GaAlN2 (Pmn21)
functional: PBEsol
lowest optical phonon at the zone centre (negative if imaginary): 156.5 cm⁻¹
mean electronic relative permittivity: 5.130
long-wavelength refractive index (mean over directions): 2.265
expt.: Al0.5Ga0.5N (alloy, P63mc): electronic permittivity 4.4 (film, in the basal plane, infrared ellipsometry)

TiPt2NiSi4 (Pm)
functional: MACE-MPA-0 (machine-learned potential)
lowest optical phonon at the zone centre (negative if imaginary): 72.00 cm⁻¹

CuPt-ordered InGaP₂, +0.5% uniaxial strain along [0001]
functional: PET-OMat-S (machine-learned potential)
lowest optical phonon at the zone centre (negative if imaginary): 57.98 cm⁻¹

Ge₅SnN₈ (I4̄, #82)
functional: PET-MAD-S 1.6 (machine-learned potential)
lowest optical phonon at the zone centre (negative if imaginary): 117.0 cm⁻¹

ZrSiN₂O (Cc, #9)
functional: LDA
lowest optical phonon at the zone centre (negative if imaginary): 117.4 cm⁻¹

Ga₂S₂Se (Imm2, #44), -1.2% biaxial strain in the (100) plane
functional: PBE
lowest optical phonon at the zone centre (negative if imaginary): 43.26 cm⁻¹

cubic SrSnO₃ (Pm3̄m, #221)
functional: r2SCAN
lowest optical phonon at the zone centre (negative if imaginary): 85.72 cm⁻¹

PbSnP₂ (P6̄m2, #187)
functional: PET-MAD-S 1.6 (machine-learned potential)
lowest optical phonon at the zone centre (negative if imaginary): -93.42 cm⁻¹

KCuH₃ (I4/mcm, #140), -1.5% biaxial strain in the (001) plane
functional: PET-OMAD-S (machine-learned potential)
lowest optical phonon at the zone centre (negative if imaginary): 92.32 cm⁻¹

Y₃Ti₂AlO₉ (P3̄m1, #164)
functional: MACE-MPA-0 (machine-learned potential)
lowest optical phonon at the zone centre (negative if imaginary): -215.3 cm⁻¹

ReAuZn₂ (P4/mmm, #123)
functional: PET-OMat-S (machine-learned potential)
lowest optical phonon at the zone centre (negative if imaginary): 43.95 cm⁻¹

Cd2ZnS2Se (I-4m2), -1% biaxial strain in the (001) plane
functional: PBEsol
lowest optical phonon at the zone centre (negative if imaginary): 39.19 cm⁻¹

MnFeNi₆ (P4/mmm, #123)
functional: PET-OMat-S (machine-learned potential)
lowest optical phonon at the zone centre (negative if imaginary): 88.80 cm⁻¹

SnWO₅ (Pm, #6)
functional: PET-OMAD-S (machine-learned potential)
lowest optical phonon at the zone centre (negative if imaginary): -104.9 cm⁻¹

MgAg₂In (Fm3̄m, #225)
functional: PBE
lowest optical phonon at the zone centre (negative if imaginary): 79.93 cm⁻¹

MnBr₂, freestanding sheet, on the lattice of MnCl2
functional: PBE
lowest optical phonon at the zone centre (negative if imaginary): 80.08 cm⁻¹